tetragonal BVS4 in I-4, (100) slab, 5.1 Å slab
functional: HSE06
calculated E_g (direct): 1.596 eV

tetragonal AlVO4 in I-4m2, (100) slab, 5.5 Å slab
functional: PBEsol+U
calculated E_g (direct): 1.269 eV

alpha-WO3 in P4/ncc, (100) slab, 10.5 Å slab
functional: vdW-DF-cx
calculated E_g (direct): 1.431 eV
measured: bulk WO3 (P21/c): smallest direct gap = 3.5 eV (direct optical gap, photoelectrochemical)

orthorhombic In5P2As2Sb in Imm2, (100) slab, 8.7 Å slab
functional: PBE+D3(BJ)
calculated E_g (direct): 0.969 eV

HfSnO4 in Cmmm, (010) surface, 13.6 Å film
functional: PBEsol
calculated E_g (direct): 1.881 eV

delafossite InCuO2
functional: PBE
calculated E_g (direct): 0.642 eV

WZ GaAs, (10-10) slab, 10.5 Å slab
functional: LDA
calculated E_g (direct): 0.879 eV
measured: bulk GaAs (zincblende, F-43m): band gap = 1.4 eV

orthorhombic W2S3Se in Pmn21, two-dimensional (2D) nanosheet, 1 ML
functional: rev-vdW-DF2
calculated E_g (direct): 1.819 eV

tetragonal HfSiO4 in I41/amd, (110) slab, 7.0 Å slab
functional: HSE06@PBE
calculated E_g (direct): 6.109 eV

InGaAlAs3, (100)-oriented slab, ~8 Å thick ({100} of the parent tetragonal lattice), outermost As replaced by Sb
functional: HSE06@PBE
calculated E_g (direct): 1.104 eV

AlSb, (110) film, about 9 Å thick, with As for the outermost Sb
functional: r²SCAN
calculated E_g (direct): 1.283 eV

rhombohedral CdGeO3 in R-3c, (11-20) slab, 7.9 Å slab
functional: HSE06@PBE
calculated E_g (direct): 2.445 eV

SnSi2 in Imm2, (010) surface, 12.4 Å film, hydrogen-capped
functional: PBE
calculated E_g (direct): 0.626 eV

GaP, (110) slab, 9.7 Å slab
functional: PBE
calculated E_g (direct): 1.709 eV
measured: bulk GaP (F-43m): smallest direct gap = 2.78 eV (298 K, at zone centre)

tetragonal SnS2 in I-42d
functional: GLLB-SC
calculated E_g (direct): 3.578 eV
measured: SnS2 (P-3m1): smallest direct gap = 2.88 eV (optical measurement)

InGaAlP3 in P3m1
functional: HSE06@PBE
calculated E_g (direct): 1.946 eV